Q: What does PBEsol give for Ti2Si3C5 (P3m1) (at 20 GPa) (remark: doubtful)?
A: The mean electronic dielectric constant ε∞ is 11.84 and the direction-averaged n(0) is 3.442.

Task: estimate the PBEsol result for zinc-blende ZnSe (F-43m) (remark: doubtful).
Answer: mean electronic dielectric constant ε∞ 7.474 and direction-averaged n(0) 2.734
When it is measured, the electronic permittivity is 5.8 and the refractive index is 2.4 (mean value).

Q: What does PBE give for Cu3TeS3Cl (R3m) (remark: doubtful)?
A: The mean electronic dielectric constant ε∞ is 10.13 and the direction-averaged n(0) is 3.182.

Task: estimate the PBEsol result for BN (boron nitride) (F-43m) (+2.4% uniaxial strain along [110], other dimensions held).
Answer: mean electronic dielectric constant ε∞ 4.667
Measurements on unstrained BN (zincblende, F-43m) find an electronic permittivity of 4.5.

Task: estimate the LDA result for zinc blende tin monocarbide (remark: doubtful).
Answer: mean electronic dielectric constant ε∞ 10.06 and direction-averaged n(0) 3.173

Q: What does PBEsol+D3(BJ) give for wurtzite boron monophosphide (P6_3mc)?
A: The mean electronic dielectric constant ε∞ is 9.292.
In the lab, BP (zincblende, F-43m) shows an electronic permittivity of 8.6.

Q: What does r2SCAN give for BAs (boron monoarsenide) (F-43m) (on the lattice of BP)?
A: The mean electronic dielectric constant ε∞ is 8.889, the direction-averaged n(0) is 2.981 and the double refraction (ne − no) is 0.000.
Experimentally, unstrained BAs (F-43m) has a refractive index of 3.29 (at 657 nm, Fabry-Perot interference).

Q: What does r2SCAN+D3(BJ)-ATM give for Ga2Al2PAs3 (P-4m2) (-1% biaxial strain in the (001) plane)?
A: The mean electronic dielectric constant ε∞ is 9.285 and the direction-averaged n(0) is 3.047.

Task: estimate the PBEsol result for HfSiC2 (P6_3mc) (+1.6% biaxial strain in the (0001) plane) (remark: doubtful).
Answer: mean electronic dielectric constant ε∞ 12.35

Task: estimate the LDA result for Li2TaNbO6 (R3) (at 8 GPa).
Answer: mean electronic dielectric constant ε∞ 5.432, direction-averaged n(0) 2.331 and double refraction (ne − no) 0.012

Task: estimate the PBEsol result for NaTaSe3 (R3c) (remark: doubtful).
Answer: mean electronic dielectric constant ε∞ 20.82 and direction-averaged n(0) 4.563

Task: estimate the PBE result for wurtzite GaP (P63mc) (-1.2% uniaxial strain along [11-20]) (remark: doubtful).
Answer: mean electronic dielectric constant ε∞ 10.29
In the lab, unstrained GaP (zincblende, F-43m) shows an electronic permittivity of 9.11 (300 K, derived from refractive index data).

Task: estimate the PBEsol result for HfPN3 (Amm2) (remark: doubtful).
Answer: mean electronic dielectric constant ε∞ 5.487 and direction-averaged n(0) 2.342

Task: estimate the PBEsol result for ZrSiC2 (P6_3mc) (-2.25% uniaxial strain along [0001]) (remark: doubtful).
Answer: mean electronic dielectric constant ε∞ 13.98 and direction-averaged n(0) 3.739

Task: estimate the r2SCAN result for rock salt aluminium nitride.
Answer: mean electronic dielectric constant ε∞ 4.749, direction-averaged n(0) 2.179 and double refraction (ne − no) 0.000
Experiment gives AlN (P63mc) an electronic permittivity of 4.6 and a refractive index of 2.11 (at 1550 nm, 300 K).

Task: estimate the PBEsol result for MgCd2Te3 (P3m1) (+2% biaxial strain in the (0001) plane, other dimensions held) (remark: doubtful).
Answer: mean electronic dielectric constant ε∞ 7.965

Q: What does PBEsol give for K4CdP2 (R-3m) (-1.6% uniaxial strain along [11-20]) (remark: doubtful)?
A: The mean electronic dielectric constant ε∞ is 4.976 and the direction-averaged n(0) is 2.231.

Task: estimate the PBE result for zinc blende aluminum monophosphide.
Answer: mean electronic dielectric constant ε∞ 8.119, direction-averaged n(0) 2.849 and double refraction (ne − no) 0.000
Experimentally, it has an electronic permittivity of 7.56 and a refractive index of 3 (zincblende, 298 K).

Q: What does LDA give for RbOH (rubidium hydroxide) (P2_1/m)?
A: The mean electronic dielectric constant ε∞ is 2.552 and the direction-averaged n(0) is 1.597.

Task: estimate the PBEsol result for MgZnPI (P3m1) (remark: doubtful).
Answer: mean electronic dielectric constant ε∞ 6.253 and direction-averaged n(0) 2.501

Task: estimate the PBE result for hexagonal lanthanum sesquioxide (-3% biaxial strain in the (0001) plane, other dimensions held).
Answer: mean electronic dielectric constant ε∞ 4.847
Experiment gives unstrained La2O3 (P-3m1) an electronic permittivity of 4 (from refractive index squared).

Q: What does PBEsol give for K2AuAs (Cmcm) (-2% biaxial strain in the (001) plane) (remark: doubtful)?
A: The mean electronic dielectric constant ε∞ is 7.432 and the direction-averaged n(0) is 2.726.

Q: What does PBEsol give for cubic potassium hexabromostannate(IV) (remark: doubtful)?
A: The mean electronic dielectric constant ε∞ is 3.671 and the direction-averaged n(0) is 1.916.

Task: estimate the PBEsol result for rock salt sodium bromide.
Answer: mean electronic dielectric constant ε∞ 2.933, direction-averaged n(0) 1.713 and double refraction (ne − no) 0.000
Measurements on NaBr (Fm-3m) find an electronic permittivity of 2.62 (square of refractive index, labelled sodium D line) and a refractive index of 1.641 (NaCl type, at 589 nm, 291 K).